Simulation summary

## monoclinic MnO<sub>5</sub>RhZr in Cc, No. 9
r²SCAN+U results
maximum on-site magnetic moment: 3.46 μ_B
saturation magnetisation μ_0M_s: 0.51 T
min(E<sub>non</sub>-FM) − E<sub>FM</sub>: 2 meV per magnetic atom

## monoclinic CuO<sub>4</sub>Sc<sub>2</sub> in P2<sub>1</sub>/c, No. 14
r²SCAN results
remark: the magnetic order is undecided
net magnetic moment μ: 0.1 Bohr magnetons per atom

## trigonal B<sub>3</sub>N<sub>3</sub>Sb<sub>2</sub>Te<sub>3</sub> in P321, No. 150
diffusion Monte Carlo on cohesion (with LDA's fixed nodes, against r²SCAN) results
cohesive energy correction ΔE<sub>coh</sub> from diffusion quantum Monte Carlo: 0.00 eV atom⁻¹

## monoclinic Cu<sub>3</sub>O<sub>6</sub>Y in C2/m, No. 12
r²SCAN results
E<sub>f</sub>: -1.4 eV atom⁻¹

## trigonal BiLiS<sub>2</sub> in P-3m1, No. 164
r²SCAN+rVV10 results
density: 5.41 g/cc
E<sub>hull</sub> (compound itself excluded from the hull): 44 meV per atom
cohesive energy per atom: 3.39 eV atom⁻¹

## orthorhombic B<sub>4</sub>Ti in Immm, No. 71
r²SCAN results
net magnetic moment μ: 0.0 Bohr magnetons per atom

## orthorhombic lithium scandate(102) in Pnma, No. 62
r²SCAN results
surface energy γ: 1.2 J/m²

## CeMoO3 in Pnma
r²SCAN+U results
remark: the magnetic order is undecided
net magnetic moment μ: 0.2 Bohr magnetons per atom

## CaPbCdSnTe4 in Pmmm
r²SCAN+rVV10 results
density: 6.52 g/cc
cohesive energy per atom: 3.27 eV atom⁻¹
electronic DOS g(E<sub>F</sub>): 0.086 per eV per atom

## cubic magnesia in Fm-3m, No. 225
HSE results
calculated minimum vertical gap between the valence and conduction bands: 6.54 eV
measured: band gap = 7.8 eV

## AgNiFeSnO5 in Pmn21
r²SCAN+U results
density: 6.37 g/cc
E<sub>hull</sub> (compound itself excluded from the hull): 31 meV per atom

## hexagonal CNb<sub>2</sub>S<sub>4</sub>Sr<sub>3</sub> in P6<sub>3</sub>/mmc, No. 194
r²SCAN results
density: 4.75 g/cc
E<sub>hull</sub> (compound itself excluded from the hull): 324 meV per atom
cohesive energy per atom: 5.31 eV atom⁻¹
electronic DOS g(E<sub>F</sub>): 0.02 per eV per atom

## Mn2HfSnO6 in R3
r²SCAN+U+rVV10 results
E<sub>f</sub>: -2.5 eV atom⁻¹

## cubic beryllium chromite(310) in Fd-3m, No. 227
r²SCAN results
remark: may be polar
surface energy γ: 2.0 J/m²

## tetragonal Au<sub>4</sub>Cu<sub>2</sub>La in I4/mmm, No. 139
r²SCAN results
calculated energy band gap: 0.0 eV

## orthorhombic O<sub>7</sub>RuV<sub>2</sub> in Fmmm, No. 69
r²SCAN+rVV10 results
average volume per atom: 14 Å³/atom